According to a learned potential, on a structure that the potential relaxed and DFT didn't, YTi48Si15 (space group P-6m2) has a volume by a learned potential, on a structure that it relaxed and DFT didn't of 15.79 Å³ per atom, a formation energy by a learned potential, on a structure that it relaxed and DFT didn't of -0.349 eV per atom and an energy above rivals by a learned potential, on a structure that it relaxed and DFT didn't of 109 meV per atom.
According to r²SCAN, FeB$_3$ (space group Pmm2) has a bulk modulus of 280 GPa.
At the HSE06 level, delafossite copper indium oxide (space group R$\bar{3}$m) shows a calculated least direct gap of 2.65 eV, a density of 6.37 g/cm³ and an energy above competing phases of -9 meV/atom.
At the HSE06 level, Pb$_3$CdI$_8$ (space group R$\bar{3}$m) shows a calculated least direct gap of 2.92 eV.
According to r2SCAN, against HSE06's band edges, $\mathrm{Cu_{i}}$ in Tm$_2$YSiO$_5$N (space group Cmc2$_1$) (remark: 4f levels left out) has a defect's donor level, below the conduction-band bottom of 1.62 eV, a defect's deepest level, from the nearer band edge of 1.62 eV and a defect's acceptor level, above the valence-band top of 4.08 eV.
According to r²SCAN, Y$_6$Ir$_{17}$ (space group P$\bar{6}$m2) has a density of 15.32 g/cm³, an energy above competing phases of 23 meV/atom, a cohesive energy of 6.99 eV/atom and a states at Fermi level of 0.78 per eV per atom.
At the rev-vdW-DF2 level, Al$_3$RhS$_6$ (space group R3) shows a calculated band gap of 1.4 eV.
According to r2SCAN+rVV10, high-temperature monoclinic bismuth orthophosphate has a volume of 13 Å³/atom. Experimentally, BiPO4 (P21/m) has a volume of 13.44 Å³/atom (diffraction).
At the PBEsol level, spinel Li$_2$MgTi$_3$O$_8$ shows a density of 3.52 g/cm³ and an energy above competing phases of 14 meV/atom.
At the r²SCAN level, MgHfN$_2$ (space group P$\bar{6}$) shows a volume of 17 Å³/atom.
According to r2SCAN+D4, yttrium oxytelluride (Y$_2$O$_2$Te) (space group I4/mmm) has a volume of 19 Å³/atom.
At the r2SCAN+rVV10 level, a (11$\bar{2}$6)-oriented surface of indium selenobromide (InSeBr) (space group R3m) shows a surface energy of 0.4 J/m2.
According to r²SCAN, DyUO$_4$ (space group Fd$\bar{3}$m) (remark: 4f moments left out) has a net magnetic moment of 0.2 μB/atom.
At the the study of a defect (r2SCAN+rVV10, along one configuration coordinate) level, $\mathrm{B_{C}}$ in GeSi$_{14}$C$_{15}$ (space group Cm) shows a room-temperature width of the acceptor's emission band of 0.34 eV and a defect's Huang-Rhys factor of 2.4.
At the r²SCAN level, HfTi$_3$N$_4$ (space group P6$_3$/mmc) shows a bulk modulus of 289 GPa.
According to r²SCAN, Nb$_2$InN (space group P6$_3$/mmc) has a shear modulus of 74 GPa and a Young's modulus of 193 GPa.
According to HSE06, V$_3$(BO$_3$)$_2$ (space group P$\bar{3}$1c) has a formation energy of -2.5 eV/atom.
At the r2SCAN+rVV10 level, the (0001) surface of Mg3SiPo (space group R-3m) shows an ionization energy of 5.0 eV.
At the an independent-particle absorption spectrum (r2SCAN, shifted to HSE06's gap) level, AgHgVO$_4$ (space group C2/c) (gap: HSE06, wavelength: 352, thickness: 500) shows a calculated height of the onset of absorption above the band gap of 0.24 eV, a refractive index at 352 nm of 2.52 and a birefringence at 352 nm of 0.229.
At the r²SCAN level, Ta$_6$MoN$_7$ (space group P3$_1$) shows a bulk modulus of 361 GPa.
According to r²SCAN, U$_5$Si$_4$ (space group P6/mmm) has a net magnetic moment of 0.0 μB/atom.
According to HSE06, wolframite-type scandium orthoniobate (space group P2/c) has a calculated least direct gap of 5.22 eV, a calculated band gap with spin-orbit coupling of 5.20 eV, a density of 4.83 g/cm³ and an energy above competing phases of -51 meV/atom. In the lab, it shows a band gap of 4.8 eV (monoclinic wolframite-type, powder, UV-vis diffuse reflectance).
At the r²SCAN level, Zr$_3$Te (space group P4$_2$/n) shows a volume of 23 Å³/atom.
According to r2SCAN+rVV10, BaMgSe2 (space group Pnma) has a density of 4.52 g/cm³, an energy above competing phases of 20 meV/atom and a cohesive energy of 4.28 eV/atom.